Simulation summary

[DFT (PBEsol)] cubic lithium antimonide: K0 = 34 GPa
[DFT (PBEsol)] LaY3As4 (#221): K0 = 79 GPa
[DFT (PBEsol)] TlBiS2 (thallium bismuth sulfide) (#166): K0 = 48 GPa [experimental value: bulk modulus 37.65 GPa (powder, equation of state under pressure)]
[DFT (PBEsol)] CsCdH3 (Pm-3m): K0 = 40 GPa
[DFT (PBEsol)] tetragonal germanium disulfide (#122): K0 = 22 GPa [experimental value: GeS2 (amorphous): bulk modulus 13.5 GPa]
[PET-OMAD-S (machine-learned potential)] Ti2NbCN2 (#107): K0 = 268 GPa
[DFT (r2SCAN)] B1 yttrium monoselenide: K0 = 84 GPa [experimental value: bulk modulus 82 GPa]
[DFT (PBEsol)] Li2PdO2 (#71), -2.25% uniaxial strain along [010]: K0 = 106 GPa
[DFT (PBEsol)] RuIrCuPt (#99): K0 = 280 GPa
[SevenNet-l3i5 (machine-learned potential)] TaMoCAs (#156): K0 = 195 GPa
[MACE-MPA-0 (machine-learned potential)] TaAs2 (tantalum diarsenide) (#139): K0 = 155 GPa
[PET-OMAD-S (machine-learned potential)] CaAl2Si2-type BaCd2As2: K0 = 47 GPa
[DFT (PBEsol)] AlB2N2P (P3m1): K0 = 201 GPa
[DFT (PBEsol)] ordered Sc0.5In0.5N (#166): K0 = 196 GPa
[DFT (PBEsol)] ZnSiN2 (R-3m), +3% uniaxial strain along [1-100]: K0 = 232 GPa
[DFT (PBEsol)] tetragonal PbTiO3 (P4mm), -2% biaxial strain in the (001) plane: K0 = 74 GPa [experimental value: unstrained PbTiO3 (P4mm): bulk modulus 81.56 GPa]